Zr<sub>8</sub>O<sub>10</sub>N<sub>2</sub>Se<sub>3</sub> (R-3m, rhombohedral) by r²SCAN+rVV10 → magnetic moment per atom 0.00 μB per atom
Bi<sub>2</sub>SbSe<sub>5</sub> (C2/m, monoclinic) by r²SCAN+rVV10 → magnetic moment per atom 0.00 μB per atom
YPd15Sn4 (P4/mmm) by r²SCAN → magnetic moment per atom 0.00 μB per atom
MgCoC (P6<sub>3</sub>/mmc, hexagonal) by r²SCAN → magnetic moment per atom 0.00 μB per atom
SrMn<sub>2</sub>Ge (P4/nmm, tetragonal) by r²SCAN → magnetic moment per atom 0.11 μB per atom
CuMnTeO<sub>6</sub> (Pna2<sub>1</sub>, orthorhombic) by r²SCAN+U → magnetic moment per atom 0.00 μB per atom
Y<sub>5</sub>Pt<sub>2</sub>Bi (Amm2, orthorhombic) by r²SCAN (remark: the magnetic order is undecided) → magnetic moment per atom 0.04 μB per atom
WAl<sub>2</sub>As<sub>4</sub> (P1, triclinic) by r²SCAN+rVV10 → magnetic moment per atom 0.00 μB per atom
Cr<sub>2</sub>Te<sub>3</sub> (P6<sub>3</sub>/mmc, hexagonal) by r²SCAN+rVV10 → magnetic moment per atom 1.21 μB per atom; vs experiment: Cr2Te3 (P-31c): net moment = 0.8 μB/atom (from magnetisation measurements)
Sc<sub>2</sub>TiMn<sub>3</sub>Si<sub>3</sub> (Amm2, orthorhombic) by r²SCAN (remark: the magnetic order is undecided) → magnetic moment per atom 0.00 μB per atom
Ti<sub>2</sub>MnFeRuCu (P4mm, tetragonal) by r²SCAN (remark: the magnetic order is undecided) → magnetic moment per atom 0.10 μB per atom
Fe<sub>2</sub>SeS<sub>2</sub> (R-3m, rhombohedral) by r²SCAN+rVV10 → magnetic moment per atom 0.00 μB per atom